Calculated properties

Crystal, Symmetry, Case, Functional, Remark, Result, measured
potassium uranium oxide (K2UO4), "I4/mmm, #139", -, HSE06, -, computed smallest valence-to-conduction band gap at the same k-point 4.093 eV, -
hafnium zirconium titanium oxide (HfZr2TiO8), "I4/mmm, #139", -, GW (G0W0 from r2SCAN), -, computed smallest valence-to-conduction band gap at the same k-point 3.124 eV; median photon energy hν for optical transitions 9.024 eV, -
C18H14N2S4, "P21/c, #14", "under biaxial strain of +1% in the (100) plane, other dimensions fixed", r2SCAN+D3(BJ), -, computed smallest valence-to-conduction band gap at the same k-point 2.567 eV, -
4H-SnS2, P63mc, -, HSE06+D3(BJ), -, computed smallest valence-to-conduction band gap at the same k-point 2.419 eV; median photon energy hν for optical transitions 6.621 eV, "SnS2 (CdI2 type (C6), P-3m1): smallest direct gap = 2.88 eV (direct transition, optical absorption)"
tin zinc cadmium telluride (Sn2ZnCdTe4), "P3m1, #156", "biaxial ε∥ = +1%, (0001) plane", HSE06, -, computed smallest valence-to-conduction band gap at the same k-point 0.666 eV, -
Sn3SSeTe, Cm, -, r2SCAN, -, computed smallest valence-to-conduction band gap at the same k-point 0.178 eV, -
silver gold bismuth oxide (AgAu3Bi4O8), "R-3m, #166", -, evGW@r2SCAN, -, computed smallest valence-to-conduction band gap at the same k-point 1.446 eV, -
BaSrGeS4, "P21/m, #11", -0.8% uniaxial deformation along [100], r2SCAN, -, computed smallest valence-to-conduction band gap at the same k-point 3.010 eV, -
ScAuS2, R-3m, -, HSE06, -, computed smallest valence-to-conduction band gap at the same k-point 2.245 eV; mh* (harmonic average over directions) 0.502 m_0, -
rhodium tin telluride (RhSnTe), "P21/c, #14", -, HSE06, -, computed smallest valence-to-conduction band gap at the same k-point 0.697 eV, -
CH4N2Se, "Pmc21, #26", -, PBE0, -, computed smallest valence-to-conduction band gap at the same k-point 4.767 eV, -
C7H6FN3O4S2, "P1, #1", "biaxial ε∥ = +1.2%, (001) plane", optB88-vdW, -, computed smallest valence-to-conduction band gap at the same k-point 3.599 eV, -
cadmium mercury zinc sulfide (CdHg2Zn2S5), "R3m, #160", pressure: 2 GPa, PBEsol, -, computed smallest valence-to-conduction band gap at the same k-point 0.309 eV, -
calcium tin chloride (CaSnCl6), "R-3, #148", lattice parameters set to CaTiCl6 values, WC, -, computed smallest valence-to-conduction band gap at the same k-point 2.897 eV, -
PbSnS2, Amm2, "+1% biaxial strain in the (001) plane, other dimensions held", RS-DDH, -, computed smallest valence-to-conduction band gap at the same k-point 1.147 eV, -
triclinic Ag2Mo2O7, -, "biaxial ε∥ = +2%, (100) plane", GW (G0W0 from r2SCAN), -, computed smallest valence-to-conduction band gap at the same k-point 3.717 eV, unstrained Ag2Mo2O7 (P-1): smallest direct gap = 2.71 eV (diffuse reflectance)
strontium selenide (SrSe2), "Pnma, #62", -, HSE06, "doubtful: the k-mesh, or the interpolation on it, may be too coarse", computed smallest valence-to-conduction band gap at the same k-point 0.597 eV, -
rutile SnO2, P42/mnm, -1.5% biaxial strain in the (100) plane, HSE06, -, computed smallest valence-to-conduction band gap at the same k-point 3.120 eV; mh* (harmonic average over directions) 1.416 m_0; E_strain 5.201 meV per atom; ⟨σ∥⟩ (tension positive) -4.573 GPa, "unstrained SnO2 (rutile, P42/mnm): band gap = 3.7 eV"
S, "P-1, #2", pressure: 1 GPa, HSE06+D3(BJ), -, computed smallest valence-to-conduction band gap at the same k-point 3.228 eV, -
SrCaO2, R-3m, -, r2SCANh, -, computed smallest valence-to-conduction band gap at the same k-point 4.960 eV, -
CaB2GeO6, "R-3, #148", -, HSE06, -, computed smallest valence-to-conduction band gap at the same k-point 6.997 eV, -
NaSrSb, P63/mmc, +1% uniaxial strain along [1-100], rSCAN, -, computed smallest valence-to-conduction band gap at the same k-point 0.209 eV, -
C4H10Se, "P21, #4", pressure: 2 GPa, mTASK, -, computed smallest valence-to-conduction band gap at the same k-point 5.367 eV, -
bismuth indium oxide (BiInO3), "Pna21, #33", "biaxial ε∥ = +2.25%, (100) plane", HSE06, -, computed smallest valence-to-conduction band gap at the same k-point 4.341 eV; median photon energy hν for optical transitions 7.322 eV, -
potassium palladium mercury chloride (K2PdHg2Cl8), "C2/m, #12", "biaxial ε∥ = +3%, (100) plane", LDA, doubtful: it relaxed to a cell whose proportions differ from the given one's by over 8%, computed smallest valence-to-conduction band gap at the same k-point 1.524 eV, -
copper hydride (CuH), "P63mc, #186", "biaxial ε∥ = +2.4%, (0001) plane", LDA, -, computed smallest valence-to-conduction band gap at the same k-point 1.353 eV, -
sodium indium chloride (NaIn2Cl3), "Immm, #71", -, LAK, -, computed smallest valence-to-conduction band gap at the same k-point 1.938 eV, -
CH3Cl3Sn, Pnma, -, HSE06+D3(BJ), -, computed smallest valence-to-conduction band gap at the same k-point 5.108 eV; mh* (harmonic average over directions) 1.345 m_0, -
copper silver bismuth oxide (CuAgBiO3), "Pc, #7", -, AM05, doubtful: the gap is so narrow that the bands may be crossed or inverted, computed smallest valence-to-conduction band gap at the same k-point 0.077 eV, -
yttrium tin telluride (Y2SnTe4), "Cm, #8", -, PBEsol, -, computed smallest valence-to-conduction band gap at the same k-point 0.627 eV, -
BS, "P-3m1, #164", -, r2SCAN+D3(BJ), -, computed smallest valence-to-conduction band gap at the same k-point 3.448 eV, -
copper zinc arsenide (CuZnAs), "P63mc, #186", -, HSE06, doubtful, computed smallest valence-to-conduction band gap at the same k-point 0.259 eV, -